Simulation summary

* PdCl<sub>2</sub> in C2/m: r2SCAN+rVV10 ρ 4.34 g/cm^3, formation energy with respect to competing phases 39 meV atom⁻¹, E<sub>coh</sub> 3.01 eV atom⁻¹; vs expt.: PdCl2 (orthorhombic, Pnnm): density = 4 g/cm³ (291 K); PdCl2 (phase not stated): cohesive energy = 2.83 eV per atom (heats of formation)
* Ti<sub>3</sub>Mn<sub>3</sub>BP<sub>2</sub> in P-62m: DFT (r2SCAN) net spin moment 0.00 μB/atom
* Ca2Ni3B6 in Cmmm: DFT-PBE net spin moment 0.00 μB/atom
* CrNi<sub>3</sub>B<sub>5</sub> in Cmcm: DFT (r2SCAN) E<sub>f</sub> -0.28 eV atom⁻¹
* half-Heusler TiPtGe: DFT-PBE net spin moment 0.00 μB/atom
* Ag2Te in I4132: DFT-PBE ρ 1.38 g/cm^3, E<sub>coh</sub> 2.31 eV atom⁻¹; vs expt.: Ag2Te (P21/c): density = 8.35 g/cm³, cohesive energy = 2.82 eV per atom (heats of formation)
* LuRh<sub>3</sub>In<sub>2</sub> in P-3m1: DFT (r2SCAN) E<sub>f</sub> -0.76 eV atom⁻¹
* NbNI in P4/nmm: r2SCAN+D4 mean atomic volume 20.5 Å^3/atom
* Ni<sub>2</sub>VSe<sub>4</sub> in Cm: DFT (r2SCAN) net spin moment 0.20 μB/atom
* WOCl<sub>2</sub> in C2/m: r2SCAN+rVV10 E<sub>f</sub> -1.53 eV atom⁻¹; vs expt.: WOCl2 (phase not stated): formation enthalpy = -648 kJ/mol, or -1.68 eV/atom (298 K)
* strontiohurlbutite (SrBe<sub>2</sub>(PO<sub>4</sub>)<sub>2</sub>): DFT (r2SCAN) mean atomic volume 11.6 Å^3/atom
* MnFeF<sub>4</sub> in Pm: r2SCAN+U E<sub>f</sub> -2.70 eV atom⁻¹
* TaNb2ReS8 in Imm2: r2SCAN+rVV10 computed E<sub>gap</sub> 0.00 eV
* LuCoSi in Pnma: DFT (r2SCAN) B<sub>0</sub> 121 GPa
* Mn<sub>5</sub>(SO<sub>4</sub>)<sub>6</sub> in P-1: DFT (r2SCAN) net spin moment 0.37 μB/atom
* cubic CsMnF3 in Pm-3m: DFT (r2SCAN) mean atomic volume 16.2 Å^3/atom
* AgMnF3 in R-3, no. 148, start: HSE06: DFT (HSE06) HSE06 starting-point band gap for G0W0 2.56 eV
* CsCuCl<sub>2</sub> in Pa-3: r2SCAN+rVV10 E<sub>f</sub> -1.42 eV atom⁻¹
* PbI<sub>2</sub> in Cmce: DFT-PBE mean atomic volume 50.5 Å^3/atom; vs expt.: PbI2 (R-3m): volume = 41.84 Å³/atom (diffraction)
* CH<sub>3</sub>BF<sub>2</sub> in P2<sub>1</sub>/m: r2SCAN+D4 E<sub>f</sub> -1.29 eV atom⁻¹
* Li3SbS4 in Pban: r2SCAN+rVV10 ρ 2.59 g/cm^3, E<sub>coh</sub> 3.42 eV atom⁻¹
* Ga(BH<sub>4</sub>)Cl<sub>2</sub> in P2<sub>1</sub>/m: PBE+D3 ρ 1.97 g/cm^3
* Cu2OCl2 in Fddd: r2SCAN+rVV10 ρ 4.18 g/cm^3, formation energy with respect to competing phases 8 meV atom⁻¹, E<sub>coh</sub> 3.54 eV atom⁻¹; vs expt.: density = 4080 kg/m³
* NaCrF<sub>6</sub> in R-3: r2SCAN+U ρ 2.88 g/cm^3, formation energy with respect to competing phases -30 meV atom⁻¹